First-principles data

Crystal	Symmetry	expt.	Functional	Modulus of rigidity (G) [GPa]	Elastic modulus [GPa]
Zr2TaWC4	R-3m, #166	-	r²SCAN	207	502
MnCoGe	Pnma, #62	-	r²SCAN	64	169
Ta2PtSe7	C2/m	-	r²SCAN+rVV10	24	59
Ti9MoN10	P4/m, #83	-	r²SCAN	189	470
ZrTiN2	P63/mmc	-	r²SCAN	182	447
Sr2Pt8As	Amm2, #38	-	r²SCAN	56	150
Mo4CoIr3	Pmm2, #25	-	r²SCAN	154	393
NaNi34Zn23GaGe5	Cmmm	-	r²SCAN	50	135
LiMgScTeO6	R3, #146	-	r²SCAN	90	224
Hf5Ge2Si3O20	I4_1/amd, #141	-	r²SCAN	105	274
NbPdSi	Pnma, #62	-	r²SCAN+rVV10	93	243
KSc2Hf2N5	R-3m, #166	-	r²SCAN	106	262
Ba6Lu2Al4O15	P2/c, #13	-	r²SCAN	63	158
Nb2O5	I4mm, #107	Nb2O5 (P2/m): shear modulus 58.5 GPa (polycrystal, 295 K, sonic resonance); Nb2O5 (phase not stated): Young's modulus 150 GPa (ceramic, 293 K, hot pressed, approximate value)	r²SCAN	64	170
half-Heusler ErNiSb	F-43m, #216	-	r²SCAN+rVV10	69	170
Dy3YSe6	R3, #146	-	r²SCAN	24	65